LaPtAlGe in Cmcm (+1% uniaxial strain along [010]) was studied in MACE-MPA-0 (machine-learned potential), where its average volume per atom equals 21.4 A^3/atom.

Ti5Cu3Ga2 in P3m1 was studied in r²SCAN, where its average volume per atom equals 15.3 A^3/atom.

Ac2HfN2S2 in I4/mmm (+3% uniaxial strain along [001]) was studied in GGA-PBEsol, where its average volume per atom equals 20.0 A^3/atom.

Within r²SCAN, WFe4 in I4/m (remark: doubtful) is found to have an average volume per atom of 11.2 A^3/atom.

Sc2TiNbGe2 in P-4m2 was studied in r²SCAN, where its average volume per atom equals 18.8 A^3/atom.

As measured, UNiGa5 (P4/mmm) has a volume of 17.32 Å³/atom (diffraction). UNiGa5 in P4/mmm was studied in PET-OMat-S (machine-learned potential) (remark: not the ground state), where its average volume per atom equals 17.5 A^3/atom.

Co5GaC2 in Immm (+1% biaxial strain in the (001) plane) was studied in GGA-PBEsol, where its average volume per atom equals 9.4 A^3/atom.

In3Al2B3P8 in P222 (-1% biaxial strain in the (010) plane) was studied in MS-B86bl, where its average volume per atom equals 18.5 A^3/atom.